In the lab, GaAs (F-43m) shows a volume of 22.59 Å³/atom (diffraction). With SevenNet-0+D3(BJ) (machine-learned potential), we obtain for 2H-GaAs a cell volume per atom of 22.9 A^3/atom.

With DFT (PBE), we obtain for ZrRu$_{3}$C (space group #221) a near-Fermi-level density of states (DOS, window half-width ≈ 0.4 eV) of 0.351 states/eV per atom.

Calculations on a nanosheet of GeSe (bilayer, 0° twist, Ge atop Se) with PBE+SOC yield a computed electronic band gap of 1.66 eV.

Experimentally, WSe2 (P63/mmc) has a static permittivity of 16 (in the basal plane). Calculations on 2H-WSe$_{2}$ with r2SCAN+D3(BJ) yield a low-frequency dielectric constant of 12.0.